DFT results

Compound, Symmetry, Functional, Result, experimental value
Sr₂HfTe₄, "Pbam, orthorhombic", r²SCAN+rVV10, formation energy -1.50 eV per atom, -
CsCl-type LiHg, Pm-3m, r2SCAN, net magnetic moment 0.00 μB per atom, -
chalcopyrite copper gallium diselenide, "I4̄2d, tetragonal", HSE06, computed band gap 1.35 eV, band gap 1.68 eV (bulk)
AgSCN, C2/m, HSE06, computed band gap 3.21 eV, "AgSCN (C2/c): band gap 3.4 eV (powder, nanostructure, diffuse reflectance)"